Calculations on Ga substituting for Si (GaSi) in orthorhombic magnesium silicon nitride in Pna21, orthorhombic (substitution level 1/8) with DFT-r2SCAN yield a theoretical max. energy gap near EF of 4.385 eV and a theoretical HOMO-LUMO energy gap ΔEHL of 0.000 eV. In experiments on undoped MgSiN2 (wurtzite-type superstructure, orthorhombic, Pna21), the band gap is 5.6 eV (powder, X-ray absorption and emission spectroscopy).
With DFT-PBE, we obtain for In substituting for Mg (InMg) in MgNi2O4 in I41/a, tetragonal (substitution level 1/4) a net spin magnetic moment per cell of 8.955 μB and a maximum spin magnetic moment on a single atom of 0.904 μB.
Calculations on wurtzite magnesium oxide(10-10) surface in P63mc, hexagonal (t_film = 17.2 Å) with DFT-PBEsol yield a theoretical energy band gap of 2.89 eV. In experiments on bulk MgO (magnesia, Fm-3m), the band gap is 7.8 eV.
Calculations on CoMnAs2(100) surface in Pmn21, orthorhombic (t_film = 3.4 Å) with DFT-PBE yield a magnetization M of 0.56 Bohr magnetons per atom.
Calculations on tetragonal gamma-lithium aluminum oxide(001) surface (t_film = 6.3 Å) with HSE06@PBE yield a CBM depth below vacuum of 2.18 eV.
Calculations on a sheet of α-PtO2 in P-3m1 (4 layers) with DFT (LDA) yield an ionisation energy of 7.39 eV.
Calculations on Cl substituting for S (ClS) in SbSI (antimony sulfoiodide) in Pnma, orthorhombic (substitution level 1/8) with PBE+D3(BJ) yield a length of lattice vector a of 8.459 Å, a b of 4.070 Å, a cell length c of 10.16 Å, a mean distance between the dopant and its 3 nearest neighbours of 2.849 Å and a lattice volume change on a per-atom basis of 1.150 %.
Calculations on a sheet of TaMoSe3S with DFT-PBEsol yield a DOS near EF (about ±0.4 eV) of 0.505 states/eV per atom and an E_mix (reference: TaMoSe4 and TaMoS4 sheets of the same type) of -10.62 meV per atom.
Calculations on corundum-type gallium(III) oxide with DFT-PBE yield an enthalpy of formation of -1.81 eV/atom. In experiments on Ga2O3 (C2/m), the formation enthalpy is -1079.5 kJ/mol.
With AM05, we obtain for a neutral missing Ga atom (VGa) in Cu2GaAlO4 in P-3m1, trigonal (vs. pure elements, 32 atoms/cell) (remark: doubtful: it includes the strain energy of another functional's geometry) a formation enthalpy of 7.00 eV.
Calculations on a N substitutional (NC) in a sheet of C (carbon) (dopant: N, 12.5%) with DFT-PBE (remark: doubtful) yield a work function Φ of 3.32 eV.
With DFT-PBE, we obtain for LaNiBN in P4/nmm, tetragonal a DOS near EF (about ±0.2 eV) of 0.453 states/eV per atom.
Calculations on a sheet of Bi6TeS5Se3 with DFT-PBE yield a mean distance to the closest neighbouring atom of 2.858 Å, a thickness between the outermost atoms of 7.137 Å, a length of lattice vector a of 7.144 Å, a mean separation ⟨d⟩ between tellurium and its 3 closest neighbors of 3.057 Å and a mean separation ⟨d⟩ between sulfur and its 3 closest neighbors of 2.897 Å.
With DFT-PBEsol, we obtain for a (001) slab of Fe2As (diiron arsenide) in P4/nmm, tetragonal (t_film = 5.8 Å) a mean distance to the closest neighbouring atom of 2.452 Å, a distance between the top and bottom atomic planes of the slab of 3.508 Å and a min. internuclear distance of 2.427 Å.
With DFT-PBEsol, we obtain for MnNiZn2 in P4/mmm a magnetization M of 0.67 Bohr magnetons per atom.
Calculations on a neutral missing Zr atom (VZr) in ordered Hf0.5Zr0.5N in P-6m2, hexagonal (periodic cell with 36 atoms) with DFT-PBE yield a DOS near EF (about ±0.4 eV) of 0.254 states/eV per atom.
With DFT-PBE, we obtain for Ni2Ge (dinickel germanide) in Pnma, orthorhombic an enthalpy of formation of -0.30 eV/atom. Experimentally, it has a formation enthalpy of -110.1 kJ/mol.
With PBE+D3(BJ), we obtain for F substituting for O (next to 3 W) in WVO4 in P-6m2 (1 in 16) a net spin magnetic moment per cell of 1.864 μB and a maximum spin magnetic moment on a single atom of 0.327 μB.
Calculations on zinc-blende aluminum arsenide(110) surface in F-43m, cubic (t_film = 16.1 Å) with PBE+D3 yield a theoretical min. direct gap of 1.551 eV. Measurements on bulk AlAs (F-43m) find a smallest direct gap of 3.0 eV (300 K).
Calculations on B2SbP in P-4m2, tetragonal with DFT-r2SCAN yield a theoretical energy band gap of 0.70 eV.
Calculations on WMoS2Se2 in P3m1 with HSEsol yield a theoretical max. energy gap near EF of 1.009 eV and a theoretical HOMO-LUMO energy gap ΔEHL of 1.009 eV. Experimentally, WMoS2Se2 (alloy, P63/mmc) has an optical gap of 1.74 eV (nanostructure, UV-Vis absorbance).
With DFT-PBEsol, we obtain for a (10-11) slab of Ba2N (dibarium nitride) in R-3m, rhombohedral (t_film = 6.7 Å) a mean distance to the closest neighbouring atom of 2.561 Å, a distance between the top and bottom atomic planes of the slab of 4.482 Å and a min. internuclear distance of 2.555 Å.
With PBE+D3(BJ), we obtain for a sheet of HfTi3N4Cl4 in Cmm2 (2 layers) a mean distance to the closest neighbouring atom of 2.158 Å, a thickness between the outermost atoms of 13.16 Å and a mean interlayer spacing ⟨d⟩ of 7.841 Å.
With PBEsol+U, we obtain for C substituting for N (next to 3 Ge and 1 Zn) in ZnGeN2 in R3m (1 in 14) a theoretical HOMO-LUMO energy gap ΔEHL of 0.000 eV.